r²SCAN+rVV10 run on LaGe30MoTe32 (R3m) finished: maximum local moment m_max = 2.83 μB, μ_0M_s = 0.03 T, magnitude of the spin polarization at the Fermi level = 29 %, energy gain of the FM state over the most stable alternative spin configuration = 39 meV per magnetic atom
r²SCAN+U+rVV10 run on Co16MoO4(TeO6)4(TeO3)3 (#1) finished: maximum local moment m_max = 2.63 μB, μ_0M_s = 0.00 T, energy gain of the FM state over the most stable alternative spin configuration = -11 meV per magnetic atom
DFT-r2SCAN run on Na5Cu5O6F2 (P21/m) (remark: the magnetic order is undecided) finished: maximum local moment m_max = 0.60 μB, μ_0M_s = 0.11 T, magnitude of the spin polarization at the Fermi level = 82 %, energy gain of the FM state over the most stable alternative spin configuration = 0.0 meV per magnetic atom
r²SCAN+U run on LTT La2NiO4 finished: maximum local moment m_max = 1.61 μB, μ_0M_s = 0.00 T, energy gain of the FM state over the most stable alternative spin configuration = -119 meV per magnetic atom [experiment: ordered moment 1.7 μB (for Ni, roughly)]